Calculated properties

BaPb3Se4 (I4/mmm) was studied in DFT-HSE06, where its calculated band gap equals 1.28 eV. Within DFT-HSE06, Sb2As2Se5I2 (C2) is found to have a calculated band gap of 1.65 eV. Ag2Cd5In4Se12 (P21) was studied in DFT-HSE06, where its calculated band gap equals 1.50 eV. Within DFT-HSE06, ZnThTeO6 (P312) is found to have a calculated band gap of 4.87 eV. Within DFT-HSE06, MgGa4N4 (R3m) is found to have a calculated band gap of 2.28 eV. Within DFT-HSE06, BBe3O7Ta (R3m) is found to have a calculated band gap of 5.36 eV. Within DFT-HSE06, FeSeZr (F-43m) is found to have a calculated band gap of 1.10 eV. Within GW (G0W0 from r²SCAN), CdO3Sn (R3c) (start: r²SCAN) is found to have a calculated band gap of 2.70 eV. When CdO3Sn (Pnma) is measured, the optical gap is 3.0 eV (at an unstated temperature). Cu3TeI (P-3m1) was studied in DFT-HSE06, where its calculated band gap equals 0.13 eV. HfSnS3 (Pnma) (start: r²SCAN) was studied in GW (G0W0 from r²SCAN), where its calculated band gap equals 2.22 eV. Within DFT-HSE06, NaSb (Cmcm) is found to have a calculated band gap of 0.00 eV. When NaSb (P21/c) is measured, the band gap is 0.82 eV. Within DFT-r2SCAN, Mo3Se2S4 (Amm2) is found to have a calculated band gap of 1.43 eV. Within DFT-HSE06, Be2Cl6CsNa (P1) is found to have a calculated band gap of 7.24 eV. Sn3Se2Br2 (R-3m) was studied in DFT-HSE06, where its calculated band gap equals 0.68 eV. Ca2IP (R-3m) was studied in DFT-HSE06, where its calculated band gap equals 2.41 eV. Be2CaSb2 (P-3m1) was studied in GW (G0W0 from r²SCAN), where its calculated band gap equals 1.10 eV.